Computed values

Compound & Symmetry & System & Theory & Remark & Result & observed \\
\hline
trigonal TiTaNbC$_3$ & #156 & neutral missing Ti atom, 24-atom supercell & GGA-PBE & - & mean outward shift of the defect site's first shell of neighbours 0.056 Å; largest shift of a host atom 0.079 Å & - \\
monoclinic InGa$_3$Al$_4$ & #6 & - & r²SCAN & - & density of states within about 0.4 eV of the Fermi level 0.359 states/eV per atom & - \\
hexagonal SiGe & #187 & (11$\bar{2}$0) surface plane, 11.7-Å-thick slab passivated with hydrogen & PBEsol0 & - & calculated band gap 2.25 eV & Si0.5Ge0.5 (alloy, amorphous): optical gap 1.43 eV (film, hydrogenated a-Si,Ge:H, about 50 at.% Ge, magnetron sputtered, Tauc plot) \\
indium nitride & - & (10$\bar{1}$0) surface plane, film thickness 12.4 Å & rSCAN & - & calculated band gap 0.35 eV & bulk InN (P63mc): band gap 0.7 eV (approximate) \\
InGaAl2O6 & R3 & - & SCAN & - & calculated widest gap near the Fermi level 3.451 eV; calculated gap between filled and empty levels 3.451 eV & - \\
triclinic BaSr$_3$Sn$_4$O$_8$ & #1 & - & SevenNet-l3i5+D3(BJ) (machine-learned potential) & - & energy of formation -2.11 eV/atom & - \\
NiFe & - & (101) film, about 10 Å thick ({111} on the underlying cubic axes) & GGA-PBEsol & - & calculated band gap 0.00 eV & - \\
MnCdV2O7 & C2 & - & optB86b-vdW & not the ground state & largest spin moment on one atom 3.962 μB & - \\
cubic cerium hexaboride & #221 & (111) surface plane, film thickness 4.7 Å & r²SCAN & doubtful & density of states within about 0.2 eV of the Fermi level 0.320 states/eV per atom; spin polarisation near the Fermi level 67.65 % & - \\
PtPd2Hg & C2/m & (010) surface, 8.7 Å film & GGA-PBE & - & density of states within about 0.2 eV of the Fermi level 1.148 states/eV per atom & - \\
BiSbTe3 & R3m & sheet, 2 layers & PBE0@PBE & - & calculated smallest direct gap 1.179 eV & - \\
double perovskite barium zinc tungstate & - & neutral Zn-on-W antisite, 40-atom supercell, elemental reference states & DFT-LDA & doubtful: it includes the strain energy of another functional's geometry & defect formation energy 10.76 eV & - \\
monoclinic ZrTiSe$_4$ & #10 & - & DFT-LDA & - & volume 21.9 Å³/atom & volume 23.13 Å³/atom (diffraction) \\
gallium nitride & - & (110)-oriented slab, roughly 11 angstroms thick & PBE0@PBE & - & ionization energy 7.01 eV & - \\
rhombohedral CdZnTe$_2$ & #160 & neutral missing Zn atom, 28-atom supercell, elemental reference states & r²SCAN & - & defect formation energy 2.69 eV & - \\
rhombohedral NiCu$_2$Al & #166 & - & r²SCAN & - & density of states within about 0.2 eV of the Fermi level 0.576 states/eV per atom; mean Fermi velocity 4.554 10⁵ m/s & - \\